| Crystal | Symmetry | System | Functional | Remark | Computed band gap [eV] | observed |
|---|---|---|---|---|---|---|
| Ni2C | Pnnm | - | HISS | - | 0.00 | - |
| orthorhombic GeSi5C2 | Pmm2, orthorhombic | +3.6% strain applied along the [100] axis | mBEEF | - | 0.00 | - |
| orthorhombic BaZn2O3 | Immm, orthorhombic | - | WC | - | 1.60 | - |
| tetragonal TaZn2Al | P4/mmm, tetragonal | - | HISS+SOC | - | 0.00 | - |
| zinc-blende BP | F-43m, cubic | -2% strain applied along the [110] axis | hybrid DFT (HSE06) | - | 1.78 | unstrained BP (F-43m): band gap = 2.1 eV |
| orthorhombic K4H3Br | Pmmm, orthorhombic | - | DFT (LDA) | - | 3.26 | - |
| rhombohedral In2Ga3P3As2 | R3m, rhombohedral | +1.5% biaxial strain in (11-20), no Poisson relaxation | hybrid DFT (HSE06) | - | 0.69 | - |
| tetragonal Al5PAs4 | I-4m2, tetragonal | - | HSEsol | - | 2.02 | - |
| TiIn | P4/mmm | on the lattice of MnIn | DFT (r2SCAN) | - | 0.00 | - |
| Pb3CdTe4 | Pmmm | +2% biaxial strain in the (001) plane | hybrid DFT (HSE06) | doubtful: the gap is so narrow that the bands may be crossed or inverted | 0.13 | - |
| orthorhombic GaSe | Pnnm, orthorhombic | - | GW (G₀W₀@r²SCAN) | - | 2.25 | GaSe (phase not stated): band gap = 2.05 eV (298 K) |
| wurtzite BeO | - | - | TASK | - | 9.91 | band gap = 10.6 eV (wurtzite) |
| CsRbInBr5 | Pmmm | - | hybrid DFT (HSE06) | - | 3.01 | - |
| NiPt5Cu4Ga2 | C2/m | at 4 GPa | hybrid DFT (HSE06) | - | 0.00 | - |
| monoclinic Na2ScPS4 | P2/m, monoclinic | - | hybrid DFT (HSE06) | - | 1.66 | - |
| rhombohedral Sr2SBr2 | R-3m, rhombohedral | - | B1WC | - | 4.65 | - |
| RuAlCl6 | R-3m | +2% uniaxial strain along [0001] | optB88-vdW | not the ground state | 0.00 | - |
| trigonal Mn2AlPd9 | P-3m1, trigonal | - | hybrid DFT (HSE06) | - | 0.00 | - |
| tetragonal LiAg3I4 | I-42m, tetragonal | - | TM | - | 2.06 | - |
| monoclinic Pb2GeSiS8 | C2/m, monoclinic | - | SCAN+rVV10 | - | 0.00 | - |
| HfSn2Te6 | P-3m1 | +2% biaxial strain in the (0001) plane | rVV10 | - | 0.00 | - |
| tetragonal Nb3Cr | P4/mmm, tetragonal | - | DFT (r2SCAN) | - | 0.00 | - |
| rhombohedral WSTe | R3m, rhombohedral | +2% biaxial strain in (0001), no Poisson relaxation | HSE06+D3(BJ) | - | 0.61 | - |
| tetragonal HgZn4Te5 | I-4m2, tetragonal | at 4 gigapascals | hybrid DFT (HSE06) | - | 1.86 | - |